Relaxed structures from a DFT study of interstitial Pt in GeO2 (P3121)

They can include metastable forms and reference structures, such as a clean host or a free molecule. Learned potentials proposed many of the starting structures, and made any amorphous part.

A periodic cell (Ge54O108Pt, charge +1, atomic moments summing to 0.9 μB), relaxed in r2SCAN with forces of up to 0.12 eV/Å left:
163
Lattice="7.4813 -4.3193 -11.3487 0 8.6387 -11.3487 7.4813 4.3193 11.3487" pbc="T T T"
O 8.053 2.599 -17.48
Ge 6.379 2.368 -16.991
O 5.761 3.949 -16.525
O 6.19 1.3 -15.587
O 3.727 5.72 -15.641
O 8.68 5.664 -15.644
Ge 9.728 4.34 -15.153
Ge 7.266 -0.011 -15.118
Ge 4.755 4.388 -15.147
O 8.693 3 -14.664
O 6.203 7.322 -14.657
O 11.173 7.283 -14.647
O 8.297 0.386 -13.738
O 5.745 4.718 -13.723
O 10.725 4.674 -13.733
Ge 8.942 1.958 -13.269
Ge 11.376 6.231 -13.238
Ge 6.392 6.287 -13.24
O 5.538 1.95 -12.756
O 8.059 6.018 -12.753
O 3.074 6.003 -12.746
Pt 5.656 -0.047 -12.271
O 8.128 2.691 -11.865
O 10.56 6.946 -11.844
O 5.564 6.971 -11.838
Ge 3.893 6.716 -11.354
Ge 8.887 6.709 -11.354
Ge 6.481 2.561 -11.316
O 10.769 3.957 -10.856
O 13.216 8.234 -10.875
O 3.242 8.273 -10.861
O 8.251 8.274 -10.866
O 8.352 -0.39 -10.843
O 5.825 4.071 -10.771
O 6.202 1.27 -10.111
O 8.699 5.646 -9.956
O 8.691 -3.013 -9.94
O 11.2 1.32 -9.946
O 13.663 5.643 -9.921
O 3.686 5.671 -9.94
Ge 7.294 -0.005 -9.481
Ge 9.747 4.324 -9.464
Ge 7.238 8.628 -9.462
Ge 12.227 8.597 -9.458
Ge 4.727 4.369 -9.401
Ge 2.245 8.609 -9.441
O 6.212 -1.31 -9.012
O 3.724 2.989 -8.981
O 8.689 2.991 -8.99
O 6.191 7.3 -8.971
O 11.186 7.275 -8.955
O 1.196 7.288 -8.945
O 8.235 0.4 -8.059
O 8.253 8.975 -8.056
O 13.242 9.008 -8.073
O 5.731 4.706 -7.996
O 10.733 4.665 -8.039
O 3.259 8.983 -8.048
Ge 6.39 -2.376 -7.605
Ge 3.894 1.934 -7.571
Ge 8.888 1.96 -7.567
Ge 1.393 6.236 -7.538
Ge 11.373 6.229 -7.544
Ge 6.388 6.277 -7.545
O 8.062 -2.608 -7.108
O 5.577 1.716 -7.106
O 10.556 1.701 -7.072
O 3.073 6.006 -7.064
O 8.065 6.033 -7.081
O 13.044 5.995 -7.046
O 5.573 -1.669 -6.208
O 10.56 -1.698 -6.178
O 3.07 2.622 -6.167
O 8.066 2.649 -6.168
O 13.063 2.596 -6.133
O 10.559 6.942 -6.15
O 5.569 6.972 -6.146
Ge 3.898 -1.887 -5.716
Ge 8.881 -1.923 -5.701
Ge 1.402 2.358 -5.673
Ge 6.387 2.403 -5.692
Ge 11.38 2.379 -5.664
Ge 3.895 6.713 -5.667
Ge 8.877 6.734 -5.678
O 8.254 -0.353 -5.213
O 3.251 -0.328 -5.215
O 0.753 3.92 -5.181
O 5.755 3.965 -5.191
O 10.76 3.952 -5.175
O 3.259 8.285 -5.198
O 8.245 8.299 -5.187
O 6.202 1.34 -4.292
O 11.211 1.32 -4.257
O 3.705 5.657 -4.263
O 8.674 5.667 -4.284
O 6.187 9.975 -4.268
O 1.208 1.325 -4.25
Ge 12.22 -0.058 -3.839
Ge 2.273 -0.005 -3.778
Ge 7.247 0.009 -3.809
Ge 4.754 4.326 -3.782
Ge 9.722 4.343 -3.802
Ge 7.233 8.646 -3.779
O 3.721 2.986 -3.294
O 8.701 3.005 -3.3
O 6.199 7.309 -3.292
O 11.13 7.42 -3.318
O 8.706 11.632 -3.284
O 13.686 2.995 -3.169
O 13.338 0.224 -2.483
O 3.31 0.35 -2.394
O 8.268 0.365 -2.411
O 5.772 4.683 -2.383
O 10.733 4.788 -2.412
O 8.249 9.002 -2.378
Ge 14.005 1.733 -1.943
Ge 3.946 1.917 -1.908
Ge 8.885 1.932 -1.912
Ge 6.398 6.252 -1.893
Ge 11.269 6.388 -1.915
Ge 8.882 10.567 -1.886
O 10.575 1.696 -1.45
O 0.699 1.63 -1.407
O 5.621 1.686 -1.423
O 3.115 6.019 -1.401
O 8.075 6.026 -1.396
O 5.563 10.29 -1.399
O 3.147 2.598 -0.483
O 8.091 2.609 -0.489
O 5.598 6.942 -0.476
O 8.051 11.255 -0.487
O 13.101 2.272 -0.449
O 10.532 6.987 -0.445
Ge 11.321 2.315 0.011
Ge 1.486 2.351 0.02
Ge 6.412 2.38 -0.002
Ge 3.926 6.707 0.014
Ge 8.85 6.716 0.032
Ge 6.383 10.985 0.002
O 5.778 3.947 0.487
O 10.687 3.884 0.514
O 8.226 8.282 0.518
O 6.204 1.325 1.398
O 11.154 1.274 1.414
O 8.678 5.651 1.427
Ge 4.757 4.301 1.885
Ge 9.696 4.304 1.921
Ge 7.22 8.634 1.928
O 3.707 2.972 2.369
O 8.649 2.98 2.404
O 6.183 7.296 2.405
O 5.757 4.663 3.294
O 10.746 4.684 3.289
O 8.242 8.986 3.323
Ge 3.897 1.915 3.772
Ge 8.875 1.904 3.788
Ge 6.384 6.226 3.797
O 5.572 1.655 4.251
O 10.56 1.703 4.252
O 8.063 5.985 4.276
O 8.068 2.595 5.197
Ge 6.386 2.355 5.651
O 5.725 3.926 6.091

A periodic cell (Ge24O48Pt, charge +4, net moment 2 μB), relaxed in HSE06 with forces of up to 0.11 eV/Å left:
73
Lattice="-4.9875 -8.6387 0 -9.9751 0 0 0 0 -11.3487" pbc="T T T"
Ge -6.024 -2.124 -11.261
Ge -11.065 -1.981 -11.258
Ge -8.714 -6.295 -11.244
O -4.478 -4.408 -10.875
O -9.324 -4.765 -10.768
O -1.743 -0.433 -10.822
O -6.59 -0.497 -10.717
O -13.173 -7.362 -10.31
O -8.817 -7.429 -9.952
O -11.284 -3.045 -9.901
O -6.317 -2.938 -9.765
Ge -10.26 -4.33 -9.352
Ge -2.75 -0.07 -9.442
Ge -5.319 -4.309 -9.314
Ge -7.661 -0.141 -9.267
O -3.77 -1.384 -8.953
O -11.219 -5.703 -8.881
O -6.276 -5.687 -8.906
O -8.771 -1.357 -8.856
O -6.762 -8.28 -8.065
O -11.664 -8.296 -7.96
O -9.248 -3.96 -7.986
O -4.21 -3.988 -8.035
Ge -3.601 -2.422 -7.565
Ge -6.133 -6.764 -7.528
Ge -11.1 -6.712 -7.475
Ge -8.618 -2.437 -7.453
O -4.471 -6.953 -7.055
O -1.952 -2.646 -7.061
O -6.981 -2.725 -6.956
O -9.474 -6.972 -6.886
O -4.441 -1.771 -6.18
O -6.934 -6.165 -6.071
O -11.965 -6.085 -6.117
O -9.463 -1.68 -6.131
Ge -8.6 -6.146 -5.669
Ge -6.071 -2.005 -5.659
Ge -1.155 -1.914 -5.719
Ge -13.611 -6.343 -5.65
O -6.729 -0.467 -5.181
O -1.875 -0.377 -5.239
O -4.193 -4.796 -5.051
O -9.053 -4.592 -5.108
O -13.765 -7.414 -4.274
O -11.235 -2.895 -4.266
O -6.146 -2.97 -4.183
O -8.887 -7.338 -4.05
Ge -5.301 -4.408 -3.805
Ge -10.146 -4.147 -3.804
Ge -7.751 -0.097 -3.833
Ge -2.747 -0.145 -3.794
O -11.039 -5.618 -3.468
O -6.39 -5.637 -3.282
O -3.796 -1.418 -3.262
O -8.706 -1.321 -3.105
Ge -10.281 -7.03 -2.88
O -11.522 -8.224 -2.601
O -6.818 -8.327 -2.399
O -9.218 -3.924 -2.358
O -4.214 -4.03 -2.239
Ge -6.285 -6.751 -1.943
Ge -8.57 -2.428 -1.766
Ge -3.557 -2.338 -1.814
O -4.631 -6.749 -1.397
O -6.921 -2.702 -1.265
O -1.956 -2.67 -1.298
O -9.883 -7.02 -1.131
O -12.167 -5.658 -0.863
Ge -3.937 -5.263 -0.886
O -7.202 -6.051 -0.659
O -4.464 -1.671 -0.51
O -9.415 -1.76 -0.402
Pt -11.79 -7.371 -0.224

A periodic cell (Ge24O48Pt, charge +3, net moment 1 μB), relaxed in HSE06 with forces of up to 0.20 eV/Å left:
73
Lattice="-4.9875 -8.6387 0 -9.9751 0 0 0 0 -11.3487" pbc="T T T"
Ge -1.266 -2.026 -11.27
O -6.914 -0.606 -10.858
O -9.115 -4.761 -10.765
O -4.113 -4.794 -10.746
O -1.605 -0.456 -10.637
Ge -8.643 -0.662 -10.369
O -13.787 -7.562 -10.234
O -8.83 -7.443 -10.07
Pt -11.386 -7.444 -9.987
O -11.289 -3.233 -10.043
O -6.201 -3.105 -10.015
Ge -10.143 -4.383 -9.421
Ge -5.198 -4.395 -9.405
Ge -2.763 -0.02 -9.367
O -6.25 -5.691 -8.957
O -9.089 -1.455 -8.953
O -3.747 -1.386 -8.989
O -11.097 -5.807 -8.892
O -11.36 -8.247 -8.219
O -6.853 -8.17 -7.979
O -9.3 -3.972 -7.978
O -4.237 -3.95 -8.04
Ge -3.645 -2.389 -7.551
Ge -6.151 -6.654 -7.493
Ge -8.699 -2.401 -7.503
Ge -11.006 -6.817 -7.281
O -1.995 -2.576 -7.05
O -7.023 -2.539 -7.129
O -4.487 -6.885 -7.05
O -9.352 -6.817 -6.864
O -9.502 -1.689 -6.153
O -4.519 -1.68 -6.231
O -11.975 -6.01 -6.125
O -6.907 -5.886 -6.123
Ge -3.679 -6.21 -5.665
Ge -6.163 -1.907 -5.74
Ge -1.19 -1.885 -5.67
Ge -8.514 -6.105 -5.509
O -6.801 -0.348 -5.271
O -1.788 -0.325 -5.198
O -4.239 -4.654 -5.147
O -9.199 -4.59 -5.005
O -13.762 -7.273 -4.288
O -11.313 -2.909 -4.26
O -6.298 -2.922 -4.326
O -8.704 -7.192 -4.165
Ge -12.7 -8.562 -3.849
Ge -7.718 -8.572 -3.795
Ge -5.265 -4.224 -3.812
Ge -10.285 -4.185 -3.711
O -6.328 -5.501 -3.279
O -3.774 -1.231 -3.304
O -8.752 -1.17 -3.187
O -11.306 -5.479 -3.131
O -11.612 -8.218 -2.516
O -6.694 -8.214 -2.422
O -4.299 -3.829 -2.395
O -9.38 -3.754 -2.259
Ge -10.979 -6.71 -1.975
Ge -6.12 -6.642 -1.998
Ge -3.602 -2.303 -1.971
Ge -8.542 -2.305 -1.928
O -4.427 -6.84 -1.57
O -9.368 -6.873 -1.388
O -6.96 -2.644 -1.353
O -1.956 -2.532 -1.403
O -6.844 -6.096 -0.491
O -4.412 -1.651 -0.538
O -11.888 -6.386 -0.414
O -9.441 -1.616 -0.362
Ge -3.696 -6.273 -0.138
Ge -8.492 -6.269 -0.01
Ge -5.988 -2.089 -0.029

A periodic cell (Ge24O48Pt, charge +2), relaxed in HSE06 with forces of up to 0.11 eV/Å left:
73
Lattice="-4.9875 -8.6387 0 -9.9751 0 0 0 0 -11.3487" pbc="T T T"
Ge -8.676 -6.213 -11.339
O -4.345 -4.713 -10.952
O -9.263 -4.655 -10.842
O -1.982 -0.444 -10.831
O -6.748 -0.319 -10.849
O -13.794 -7.272 -9.974
O -8.808 -7.241 -9.915
O -11.296 -2.921 -9.94
O -6.23 -2.888 -9.938
Ge -5.258 -4.263 -9.555
Ge -12.729 -8.551 -9.479
Ge -10.224 -4.206 -9.472
Ge -7.743 -8.504 -9.415
O -11.293 -5.479 -8.959
O -6.264 -5.512 -8.908
O -8.712 -1.242 -8.931
O -3.879 -0.962 -8.445
O -4.1 -3.917 -8.264
O -11.708 -8.102 -8.12
O -6.611 -8.139 -8.149
O -9.216 -3.857 -8.09
Ge -5.993 -6.612 -7.596
Ge -11.164 -6.54 -7.622
Ge -3.493 -2.509 -7.553
Ge -8.544 -2.332 -7.597
O -4.365 -6.854 -7.073
O -9.392 -6.685 -7.139
O -6.892 -2.607 -7.09
O -1.862 -2.608 -7.053
Pt -9.221 -8.621 -6.617
O -6.849 -5.996 -6.181
O -9.353 -1.742 -6.164
O -11.878 -5.995 -6.145
O -4.405 -1.919 -6.096
Ge -8.48 -6.095 -5.682
Ge -13.532 -6.268 -5.639
Ge -6.178 -2.062 -5.612
Ge -10.98 -1.989 -5.64
O -4.222 -4.742 -5.143
O -6.716 -0.499 -5.111
O -1.624 -0.462 -5.085
O -9.087 -4.685 -4.973
O -8.868 -7.641 -4.79
O -13.704 -7.362 -4.309
O -11.25 -3.089 -4.328
O -6.31 -3.128 -4.279
Ge -5.237 -4.396 -3.765
Ge -2.757 -0.099 -3.821
Ge -7.742 -0.049 -3.756
Ge -10.243 -4.338 -3.681
O -11.213 -5.714 -3.297
O -6.303 -5.686 -3.3
O -3.82 -1.365 -3.322
O -8.804 -1.33 -3.262
O -11.742 -8.278 -2.384
O -6.978 -8.157 -2.402
O -4.281 -3.946 -2.39
O -9.33 -3.889 -2.285
Ge -11.159 -6.726 -1.869
Ge -6.208 -6.685 -1.876
Ge -3.689 -2.39 -1.895
Ge -8.692 -2.334 -1.836
O -4.572 -6.984 -1.387
O -2.035 -2.58 -1.398
O -9.513 -6.902 -1.349
O -7.051 -2.576 -1.334
O -12.042 -6.022 -0.553
O -7.023 -6.021 -0.49
O -4.522 -1.701 -0.534
O -9.558 -1.623 -0.498
Ge -3.708 -6.268 -0.051
Ge -6.171 -1.874 -0.016
Ge -1.22 -1.918 -0.012

A periodic cell (Ge24O48Pt, charge +1, net moment 1 μB), relaxed in HSE06 with forces of up to 0.16 eV/Å left:
73
Lattice="-4.9875 -8.6387 0 -9.9751 0 0 0 0 -11.3487" pbc="T T T"
Ge -8.637 -6.288 -11.32
Ge -6.102 -1.915 -11.334
O -4.277 -4.719 -10.924
O -1.793 -0.357 -10.858
O -9.25 -4.733 -10.846
O -6.713 -0.378 -10.806
O -13.749 -7.288 -9.995
O -11.257 -2.929 -10.001
O -8.802 -7.338 -9.928
O -6.201 -2.968 -9.946
Ge -12.715 -8.575 -9.467
Ge -7.738 -8.631 -9.458
Ge -5.225 -4.335 -9.522
Ge -10.233 -4.235 -9.509
O -6.255 -5.617 -8.974
O -11.338 -5.463 -8.967
O -3.735 -1.342 -8.911
O -8.738 -1.23 -8.908
O -4.154 -4.018 -8.168
O -6.736 -8.204 -8.096
O -11.729 -8.073 -8.105
O -9.243 -3.865 -8.126
Ge -6.102 -6.667 -7.6
Ge -11.228 -6.49 -7.593
Ge -3.536 -2.511 -7.623
Ge -8.626 -2.342 -7.582
O -6.989 -2.65 -7.073
O -4.486 -6.936 -7.035
O -9.525 -6.625 -7.025
O -1.928 -2.633 -7.027
Pt -9.425 -8.622 -6.603
O -12.021 -5.936 -6.165
O -6.942 -5.938 -6.245
O -4.495 -1.978 -6.184
O -9.442 -1.728 -6.17
Ge -3.675 -6.269 -5.646
Ge -8.533 -6.08 -5.617
Ge -6.22 -2.093 -5.636
Ge -11.079 -1.946 -5.646
O -1.721 -0.397 -5.154
O -4.331 -4.75 -5.136
O -9.15 -4.583 -5.054
O -6.777 -0.522 -5.15
O -8.72 -7.293 -4.362
O -13.727 -7.35 -4.294
O -11.272 -2.999 -4.277
O -6.336 -3.09 -4.239
Ge -7.711 -8.616 -3.787
Ge -7.735 -0.026 -3.77
Ge -5.26 -4.355 -3.72
Ge -10.231 -4.263 -3.707
O -11.196 -5.637 -3.285
O -3.782 -1.268 -3.308
O -6.3 -5.641 -3.207
O -8.774 -1.303 -3.231
O -11.692 -8.237 -2.437
O -6.752 -8.239 -2.396
O -4.229 -3.881 -2.411
O -9.276 -3.872 -2.314
Ge -11.088 -6.699 -1.905
Ge -3.636 -2.323 -1.918
Ge -6.14 -6.713 -1.839
Ge -8.616 -2.34 -1.839
O -9.454 -6.936 -1.367
O -4.479 -6.935 -1.399
O -1.989 -2.541 -1.411
O -6.976 -2.586 -1.334
O -6.98 -6.084 -0.454
O -11.952 -6.04 -0.544
O -9.465 -1.657 -0.482
O -4.477 -1.668 -0.541
Ge -3.623 -6.257 -0.045
Ge -1.15 -1.88 -0.038

A periodic cell (Ge24O48Pt), relaxed in HSE06 with forces of up to 0.10 eV/Å left:
73
Lattice="-4.9875 -8.6387 0 -9.9751 0 0 0 0 -11.3487" pbc="T T T"
Ge -11.083 -1.932 -11.325
O -4.266 -4.704 -10.909
O -9.226 -4.745 -10.823
O -6.759 -0.411 -10.836
O -1.634 -0.353 -10.82
O -8.791 -7.382 -10.017
O -13.764 -7.308 -10.005
O -11.219 -3.015 -9.97
O -6.231 -2.992 -9.974
Ge -12.755 -8.622 -9.485
Ge -5.199 -4.305 -9.495
Ge -2.744 -0.027 -9.521
Ge -10.156 -4.273 -9.432
O -3.606 -1.495 -9.168
O -6.22 -5.621 -8.988
O -11.193 -5.552 -8.869
O -8.765 -1.274 -8.898
O -4.122 -3.967 -8.178
O -11.781 -8.153 -8.117
O -6.919 -8.164 -8.053
O -9.112 -3.893 -8.092
Ge -3.484 -2.427 -7.662
Ge -6.17 -6.658 -7.6
Ge -11.236 -6.629 -7.528
Ge -8.538 -2.341 -7.53
O -1.811 -2.57 -7.161
O -4.575 -6.992 -7.007
O -6.887 -2.532 -7.04
O -9.597 -6.961 -6.865
Pt -4.358 -0.335 -6.454
O -7.039 -5.905 -6.283
O -12.094 -6.007 -6.163
O -9.405 -1.761 -6.135
O -4.237 -2.288 -6.018
Ge -11.072 -1.94 -5.697
Ge -6.076 -1.769 -5.672
Ge -3.758 -6.292 -5.629
Ge -8.6 -6.141 -5.605
O -4.408 -4.76 -5.19
O -9.323 -4.645 -5.169
O -7.037 -0.364 -5.171
O -1.645 -0.37 -5.154
O -11.321 -2.986 -4.316
O -6.258 -2.832 -4.27
O -13.885 -7.278 -4.206
O -8.619 -7.169 -4.212
Ge -7.657 -8.575 -3.804
Ge -10.297 -4.27 -3.758
Ge -5.278 -4.188 -3.802
Ge -12.869 -8.608 -3.723
O -11.274 -5.616 -3.271
O -3.732 -1.189 -3.256
O -6.322 -5.454 -3.208
O -8.872 -1.279 -3.17
O -4.184 -3.825 -2.49
O -11.786 -8.21 -2.41
O -6.672 -8.155 -2.437
O -9.278 -3.901 -2.398
Ge -11.132 -6.687 -1.899
Ge -6.121 -6.598 -1.913
Ge -8.624 -2.384 -1.855
Ge -3.606 -2.296 -1.917
O -9.489 -6.92 -1.393
O -4.479 -6.864 -1.413
O -6.976 -2.623 -1.369
O -1.974 -2.534 -1.363
O -4.499 -1.663 -0.563
O -11.954 -6.034 -0.509
O -6.991 -6.04 -0.51
O -9.424 -1.762 -0.443
Ge -8.635 -6.283 -0.017
Ge -3.633 -6.245 -0.032
Ge -6.119 -1.941 -0.011

A periodic cell (Ge24O48Pt, charge +5, net moment 1 μB), relaxed in HSE06 with forces of up to 0.18 eV/Å left:
73
Lattice="-4.9875 -8.6387 0 -9.9751 0 0 0 0 -11.3487" pbc="T T T"
Ge -6.039 -2.205 -11.294
Ge -11.094 -1.974 -11.257
Ge -8.727 -6.286 -11.164
O -9.361 -4.751 -10.764
O -4.252 -4.448 -10.803
O -6.595 -0.559 -10.8
O -1.818 -0.438 -10.845
O -12.97 -7.315 -10.412
O -8.829 -7.421 -9.888
O -11.282 -2.996 -9.867
O -6.299 -3.051 -9.824
Ge -2.768 -0.095 -9.417
Ge -5.24 -4.353 -9.313
Ge -10.254 -4.274 -9.321
Ge -7.576 -0.116 -9.305
O -6.159 -5.777 -8.973
O -11.203 -5.656 -8.858
O -3.807 -1.39 -8.918
O -8.731 -1.285 -8.886
O -6.748 -8.316 -8.058
O -11.608 -8.268 -7.986
O -4.23 -3.991 -7.97
O -9.195 -3.89 -7.992
Ge -6.088 -6.803 -7.549
Ge -11.072 -6.681 -7.472
Ge -8.593 -2.352 -7.462
Ge -3.604 -2.422 -7.529
O -1.938 -2.646 -7.074
O -4.441 -7.008 -7.027
O -6.946 -2.54 -6.954
O -9.448 -6.97 -6.892
O -11.942 -6.099 -6.096
O -6.898 -6.129 -6.123
O -4.396 -1.776 -6.108
O -9.448 -1.639 -6.119
Ge -8.557 -6.134 -5.704
Ge -1.142 -1.917 -5.732
Ge -13.593 -6.345 -5.645
Ge -6.03 -1.971 -5.593
O -1.858 -0.383 -5.234
O -9.045 -4.614 -5.094
O -4.188 -4.808 -5.046
O -6.566 -0.42 -4.939
O -11.24 -2.917 -4.287
O -13.74 -7.393 -4.229
O -6.193 -3.022 -4.189
O -8.87 -7.369 -4.045
Ge -5.325 -4.447 -3.819
Ge -10.166 -4.174 -3.819
Ge -2.737 -0.194 -3.792
Ge -7.814 -0.118 -3.786
O -11.05 -5.667 -3.46
O -6.383 -5.703 -3.297
O -3.824 -1.43 -3.25
O -8.741 -1.351 -3.079
Ge -10.227 -7.051 -2.9
O -6.819 -8.381 -2.388
O -11.568 -8.168 -2.41
O -9.267 -3.968 -2.351
O -4.252 -4.06 -2.244
Ge -6.324 -6.794 -1.938
Ge -3.552 -2.368 -1.819
Ge -8.614 -2.486 -1.746
O -4.69 -6.779 -1.318
O -6.952 -2.755 -1.298
O -1.959 -2.716 -1.294
O -9.919 -7.069 -1.102
O -12.177 -5.708 -1.027
Ge -3.982 -5.275 -0.903
O -7.294 -6.056 -0.715
Pt -11.82 -7.502 -0.47
O -4.478 -1.738 -0.516
O -9.443 -1.76 -0.407

A periodic cell (Ge24O48Pt, charge +6), relaxed in HSE06 with forces of up to 0.17 eV/Å left:
73
Lattice="-4.9875 -8.6387 0 -9.9751 0 0 0 0 -11.3487" pbc="T T T"
Ge -8.768 -6.262 -11.163
Ge -11.03 -2.029 -11.213
O -4.742 -4.172 -10.98
O -6.633 -0.628 -10.985
O -1.709 -0.462 -10.85
O -9.302 -4.729 -10.641
O -12.819 -7.404 -10.28
O -8.829 -7.469 -9.962
O -11.326 -3.063 -9.837
O -6.202 -2.628 -9.746
Ge -2.703 -0.072 -9.471
Ge -10.306 -4.335 -9.25
Ge -5.328 -4.189 -9.261
Ge -7.019 -0.989 -9.226
O -3.719 -1.384 -8.959
O -11.245 -5.767 -8.877
O -6.313 -5.552 -8.938
O -8.626 -1.408 -8.809
O -11.24 -8.539 -8.167
O -6.742 -8.208 -8.11
O -4.192 -3.918 -8.024
O -9.311 -3.967 -7.856
Ge -11.046 -6.901 -7.57
Ge -6.146 -6.689 -7.569
Ge -3.546 -2.356 -7.53
Ge -8.689 -2.421 -7.352
O -4.493 -6.894 -7.111
O -9.403 -6.97 -6.957
O -1.912 -2.603 -7.009
O -6.976 -2.52 -6.96
O -11.925 -6.449 -6.153
O -4.424 -1.705 -6.168
O -6.947 -6.018 -6.133
O -9.461 -1.633 -6.014
Ge -8.624 -6.01 -5.792
Ge -13.592 -6.43 -5.694
Ge -6.023 -1.977 -5.586
Ge -1.175 -1.849 -5.64
O -1.87 -0.283 -5.245
O -4.042 -4.853 -5.063
O -9.143 -4.545 -5.098
O -6.57 -0.472 -4.835
O -13.84 -7.493 -4.293
O -6.148 -3.094 -4.249
O -11.285 -2.852 -4.197
O -8.967 -7.323 -3.989
Ge -5.228 -4.483 -3.884
Ge -10.228 -4.144 -3.771
Ge -7.893 -0.171 -3.772
Ge -2.779 -0.075 -3.815
O -11.144 -5.627 -3.455
O -3.747 -1.448 -3.376
O -6.264 -5.735 -3.324
O -8.744 -1.396 -2.972
Ge -10.329 -7.007 -2.865
O -6.836 -8.357 -2.396
O -11.749 -8.032 -2.311
O -9.277 -4.029 -2.328
O -4.178 -4.006 -2.313
Ge -6.337 -6.773 -1.931
Ge -3.392 -2.334 -1.944
Ge -8.576 -2.582 -1.687
O -6.9 -2.951 -1.308
O -1.868 -2.741 -1.289
O -4.758 -6.691 -1.166
O -10.082 -6.98 -1.036
O -7.449 -6.013 -0.855
Ge -4.055 -5.144 -0.916
O -12.288 -5.578 -0.794
O -4.363 -1.619 -0.691
Pt -11.966 -7.37 -0.387
O -9.35 -1.898 -0.299
Ge -5.868 -2.226 -0.155

A periodic cell (Ge24O48Pt, charge +6), relaxed in HSE06 with forces of up to 0.20 eV/Å left:
73
Lattice="-4.9875 -8.6387 0 -9.9751 0 0 0 0 -11.3487" pbc="T T T"
Ge -8.782 -6.285 -11.191
Ge -11.026 -2.024 -11.203
O -4.715 -4.166 -10.937
O -6.648 -0.61 -10.916
O -1.703 -0.458 -10.837
O -9.33 -4.754 -10.668
O -13.024 -7.291 -10.425
O -8.834 -7.476 -9.971
O -11.309 -3.069 -9.833
O -6.194 -2.627 -9.72
Ge -2.707 -0.067 -9.465
Ge -10.298 -4.354 -9.255
Ge -5.324 -4.19 -9.22
Ge -7.009 -1.028 -9.144
O -3.719 -1.385 -8.953
O -11.261 -5.761 -8.877
O -6.302 -5.557 -8.918
O -8.638 -1.43 -8.806
O -11.273 -8.512 -8.144
O -6.751 -8.21 -8.095
O -4.179 -3.917 -7.998
O -9.287 -4.002 -7.864
Ge -11.057 -6.877 -7.561
Ge -6.14 -6.7 -7.549
Ge -3.525 -2.352 -7.523
Ge -8.697 -2.448 -7.349
O -4.49 -6.907 -7.084
O -9.408 -6.96 -6.964
O -1.893 -2.602 -7.006
O -6.963 -2.515 -6.999
O -4.41 -1.71 -6.164
O -11.921 -6.417 -6.138
O -6.947 -6.012 -6.127
O -9.449 -1.648 -6.013
Ge -8.627 -6.004 -5.8
Ge -13.584 -6.437 -5.669
Ge -6.019 -1.974 -5.607
Ge -1.16 -1.851 -5.631
O -1.863 -0.286 -5.249
O -4.046 -4.853 -5.052
O -9.139 -4.541 -5.098
O -6.582 -0.468 -4.904
O -13.812 -7.49 -4.266
O -6.16 -3.084 -4.262
O -11.277 -2.847 -4.188
O -8.948 -7.314 -4.015
Ge -5.248 -4.478 -3.894
Ge -10.222 -4.141 -3.77
Ge -7.836 -0.158 -3.754
Ge -2.785 -0.078 -3.828
O -11.141 -5.617 -3.434
O -3.754 -1.445 -3.365
O -6.279 -5.729 -3.33
O -8.71 -1.392 -2.983
Ge -10.308 -7.005 -2.888
O -6.847 -8.358 -2.398
O -11.651 -8.113 -2.386
O -9.267 -4.022 -2.329
O -4.203 -3.991 -2.29
Ge -6.353 -6.775 -1.943
Ge -3.407 -2.318 -1.924
Ge -8.573 -2.57 -1.694
O -6.9 -2.938 -1.278
O -1.888 -2.74 -1.264
O -4.76 -6.682 -1.19
O -10.049 -7.013 -1.068
O -12.291 -5.621 -0.942
Ge -4.122 -5.124 -0.901
O -7.417 -6.007 -0.825
O -4.383 -1.599 -0.674
Pt -11.937 -7.46 -0.41
O -9.353 -1.887 -0.308
Ge -5.884 -2.198 -0.126

A periodic cell (Ge24O48Pt, charge +4), relaxed in HSE06 with forces of up to 0.15 eV/Å left:
73
Lattice="-4.9875 -8.6387 0 -9.9751 0 0 0 0 -11.3487" pbc="T T T"
Ge -6.003 -2.259 -11.274
Ge -11.086 -1.977 -11.266
Ge -8.739 -6.281 -11.18
O -4.562 -4.417 -10.957
O -6.605 -0.627 -10.825
O -1.763 -0.428 -10.821
O -9.325 -4.743 -10.726
O -12.962 -7.343 -10.392
O -8.845 -7.443 -9.923
O -11.322 -3.021 -9.897
O -6.309 -2.991 -9.735
Ge -2.769 -0.092 -9.433
Ge -5.289 -4.365 -9.339
Ge -10.286 -4.286 -9.328
Ge -7.542 -0.167 -9.347
O -3.797 -1.404 -8.959
O -6.224 -5.761 -8.933
O -8.743 -1.276 -8.873
O -11.228 -5.663 -8.849
O -11.581 -8.308 -8.012
O -6.795 -8.308 -8.042
O -4.198 -4.019 -8.045
O -9.258 -3.875 -7.983
Ge -3.63 -2.438 -7.568
Ge -6.128 -6.801 -7.525
Ge -11.091 -6.716 -7.484
Ge -8.628 -2.345 -7.464
O -1.976 -2.632 -7.06
O -4.481 -7.015 -7.018
O -9.464 -6.945 -6.882
O -7.006 -2.604 -6.909
O -4.448 -1.771 -6.175
O -11.973 -6.144 -6.113
O -6.923 -6.132 -6.093
O -9.492 -1.593 -6.147
Ge -8.585 -6.099 -5.688
Ge -1.18 -1.859 -5.741
Ge -13.619 -6.363 -5.638
Ge -6.063 -1.969 -5.598
O -1.902 -0.333 -5.233
O -4.202 -4.814 -5.06
O -9.035 -4.546 -5.124
O -6.613 -0.418 -4.976
O -11.233 -2.843 -4.285
O -13.767 -7.409 -4.229
O -6.152 -2.988 -4.17
O -8.896 -7.305 -4.033
Ge -5.291 -4.42 -3.792
Ge -10.156 -4.105 -3.842
Ge -2.762 -0.128 -3.776
Ge -7.781 -0.083 -3.745
O -11.039 -5.598 -3.553
O -6.387 -5.651 -3.283
O -3.808 -1.413 -3.273
O -8.683 -1.332 -3.023
Ge -10.257 -6.946 -2.879
O -6.84 -8.319 -2.38
O -11.566 -8.097 -2.431
O -9.254 -3.949 -2.371
O -4.202 -4.05 -2.269
Ge -6.303 -6.741 -1.92
Ge -3.553 -2.371 -1.847
Ge -8.57 -2.497 -1.716
O -4.669 -6.767 -1.355
O -6.928 -2.846 -1.264
O -1.937 -2.64 -1.338
O -9.913 -7.028 -1.106
O -12.144 -5.641 -0.94
Ge -3.854 -5.307 -0.903
O -7.285 -6.037 -0.687
O -4.473 -1.723 -0.543
Pt -11.807 -7.5 -0.446
O -9.416 -1.804 -0.37
